Computed values

We ran optB86b-vdW on SrCdSi (P63/mmc) and found that its average DOS within approximately ±0.2 eV of the Fermi level is 0.164 states/eV per atom. We ran DFT (PBEsol) on MnZn2CoSe4 (P-42m) (uniaxial strain ∥ [001]: -0.75%) (remark: doubtful) and found that its average DOS within approximately ±0.2 eV of the Fermi level is 0.560 states/eV per atom, its spin polarization P close to the Fermi level is 99.99 %, its highest spin magnetic moment among all atomic sites is 3.322 μ_B, its E_strained − E_unstrained is 0.051 meV atom⁻¹ and its applied uniaxial stress (σ > 0 for tension) is -0.313 GPa. We ran DFT (LDA) on BaRh2GeAs (I4mm) and found that its average DOS within approximately ±0.2 eV of the Fermi level is 0.478 states/eV per atom. When GePb5C2 (R3m) is calculated with HSE12s, the average DOS within approximately ±0.2 eV of the Fermi level is 0.249 states/eV per atom. When Al2B2N2SbAs (Cm) is calculated with vdW-DF-cx, the average DOS within approximately ±0.2 eV of the Fermi level is 0.043 states/eV per atom. We ran AM05 on Ni2AuIn (P4/mmm) (remark: doubtful) and found that its average DOS within approximately ±0.2 eV of the Fermi level is 0.346 states/eV per atom and its mean Fermi speed is 3.501 10⁵ m/s. We ran DFT (PBEsol) on VW2 (I4/mmm) and found that its average DOS within approximately ±0.2 eV of the Fermi level is 0.440 states/eV per atom and its mean Fermi speed is 7.017 10⁵ m/s. When SrAuCuSi2 (I-4m2) (uniaxial strain ∥ [001]: -0.8%) is calculated with DFT (LDA), the average DOS within approximately ±0.2 eV of the Fermi level is 0.317 states/eV per atom. When Co3TlAl2 (P4/mmm) (with the lattice vectors of Co3GeAl2) is calculated with HSE12, the average DOS within approximately ±0.2 eV of the Fermi level is 0.159 states/eV per atom. When C11b molybdenum digermanide (uniaxial strain ∥ [001]: +0.8%) is calculated with DFT (PBEsol), the average DOS within approximately ±0.2 eV of the Fermi level is 0.255 states/eV per atom, the mean Fermi speed is 3.963 10⁵ m/s, the E_strained − E_unstrained is 0.946 meV atom⁻¹ and the applied uniaxial stress (σ > 0 for tension) is 2.487 GPa. When BaPtTe (I41md) is calculated with SCAN+rVV10, the average DOS within approximately ±0.2 eV of the Fermi level is 0.050 states/eV per atom. When BaZnInSn (R3m) is calculated with SCAN, the average DOS within approximately ±0.2 eV of the Fermi level is 0.443 states/eV per atom and the mean Fermi speed is 5.510 10⁵ m/s. When elemental silver (Fm-3m) (uniaxial strain ∥ [111]: +0.8%) is calculated with v2-sregTM, the average DOS within approximately ±0.2 eV of the Fermi level is 0.270 states/eV per atom, the mean Fermi speed is 14.00 10⁵ m/s, the orientationally averaged unscreened plasma frequency is 9.045 eV, the Drude plasma frequency for light polarized in the basal plane is 9.059 eV, the Drude plasma energy ħω_p along the c axis is 9.019 eV and the ρ × λ (directional average) is 8.584 10⁻¹⁶ Ω m². Experiment gives unstrained Ag (Fm-3m) a plasma energy of 9.2 eV (Drude fit with constant interband permittivity), a plasma energy of 9.12 eV (Drude model) and a plasma energy of 9.2 eV (Drude plasma energy). We ran rSCAN on HfCu5Al (P4/mmm) and found that its average DOS within approximately ±0.2 eV of the Fermi level is 0.322 states/eV per atom. We ran DFT (r2SCAN) on BaAuInGe2 (I4mm) (with the lattice vectors of BaAuAlGe2) and found that its average DOS within approximately ±0.2 eV of the Fermi level is 0.323 states/eV per atom, its orientationally averaged unscreened plasma frequency is 5.526 eV, its Drude plasma frequency for light polarized in the basal plane is 6.090 eV, its Drude plasma energy ħω_p along the c axis is 4.176 eV, its ρ × λ (directional average) is 16.16 10⁻¹⁶ Ω m² and its product of resistivity and electron mean free path in the ab plane is 13.66 10⁻¹⁶ Ω m². When LiHgN (R3m) is calculated with DFT (LDA), the average DOS within approximately ±0.2 eV of the Fermi level is 0.219 states/eV per atom. We ran DFT (PBEsol) on AuCd2Ga (R3m) and found that its average DOS within approximately ±0.2 eV of the Fermi level is 0.337 states/eV per atom, its mean Fermi speed is 10.64 10⁵ m/s, its C11 is 81.11 GPa, its C12 is 75.01 GPa, its C13 is 51.11 GPa and its C33 is 80.85 GPa. We ran DFT (LDA) on PbGe4C (P3m1) (with the lattice vectors of SnGe4C) and found that its average DOS within approximately ±0.2 eV of the Fermi level is 0.251 states/eV per atom. When ordered ZrCuSiAs0.5P0.5 (P4mm) is calculated with DFT (r2SCAN), the average DOS within approximately ±0.2 eV of the Fermi level is 0.161 states/eV per atom. When AuSnSb (Pmn21) (with the lattice vectors of NiSnSb) is calculated with hybrid DFT (HSE06), the average DOS within approximately ±0.2 eV of the Fermi level is 0.354 states/eV per atom. When Heusler NbCo2Al (Fm-3m) (+1.5% shear, axes [001] and [110]) is calculated with DFT (PBEsol), the average DOS within approximately ±0.2 eV of the Fermi level is 0.355 states/eV per atom, the mean Fermi speed is 3.078 10⁵ m/s, the spin polarization P close to the Fermi level is 51.35 %, the highest spin magnetic moment among all atomic sites is 1.014 μ_B, the E_strained − E_unstrained is 1.112 meV atom⁻¹ and the τ is 1.848 GPa. When unstrained NbCo2Al (Fm-3m) is measured, the ordered moment is 0.67 μB (for Co). When L12 TaRh3 (Pm-3m) (+2.4% uniaxial strain along [001]) is calculated with DFT (r2SCAN), the average DOS within approximately ±0.2 eV of the Fermi level is 0.503 states/eV per atom, the mean Fermi speed is 5.467 10⁵ m/s, the E_strained − E_unstrained is 8.380 meV atom⁻¹ and the applied uniaxial stress (σ > 0 for tension) is 7.759 GPa. We ran r²SCAN+rVV10 on SrLaAg2Sb2 (P-3m1) (with the lattice vectors of SrLaPd2Sb2) and found that its average DOS within approximately ±0.2 eV of the Fermi level is 0.338 states/eV per atom. When Al2Sn2Se3S (Fmm2) (-4.5% uniaxial strain along [010]) is calculated with DFT (PBEsol), the average DOS within approximately ±0.2 eV of the Fermi level is 0.229 states/eV per atom, the E_strained − E_unstrained is 5.718 meV atom⁻¹ and the applied uniaxial stress (σ > 0 for tension) is -1.931 GPa. We ran optB86b-vdW on Al4NAs3 (Amm2) (+1.5% (001) biaxial strain, out-of-plane dimension fixed) (remark: doubtful: the average over energy may be far from the value at the Fermi level itself, and can even change the other way) and found that its average DOS within approximately ±0.2 eV of the Fermi level is 0.112 states/eV per atom. We ran BLYP on LaZnGa (Imm2) and found that its average DOS within approximately ±0.2 eV of the Fermi level is 0.556 states/eV per atom. We ran DFT (r2SCAN) on yttrium disilicide (P6/mmm) and found that its average DOS within approximately ±0.2 eV of the Fermi level is 0.573 states/eV per atom and its mean Fermi speed is 7.256 10⁵ m/s. When Ta2CoAl3 (R-3m) (+0.5% uniaxial strain along [11-20]) is calculated with DFT (r2SCAN), the average DOS within approximately ±0.2 eV of the Fermi level is 0.749 states/eV per atom, the E_strained − E_unstrained is 0.330 meV atom⁻¹ and the applied uniaxial stress (σ > 0 for tension) is 1.438 GPa. When ZrTa3Al2 (Fmm2) is calculated with r²SCAN+SOC, the average DOS within approximately ±0.2 eV of the Fermi level is 0.474 states/eV per atom. When Zr6Al2P (P-62m) is calculated with rMS-RPBEl, the average DOS within approximately ±0.2 eV of the Fermi level is 1.000 states/eV per atom. When Nb3MoAl2C2 (P3m1) is calculated with WC, the average DOS within approximately ±0.2 eV of the Fermi level is 0.386 states/eV per atom. When NbRuNiAl (F-43m) is calculated with hybrid DFT (HSE06), the average DOS within approximately ±0.2 eV of the Fermi level is 0.664 states/eV per atom, the mean Fermi speed is 4.085 10⁵ m/s, the C11 is 183.7 GPa, the C12 is 240.3 GPa and the C44 is 101.1 GPa.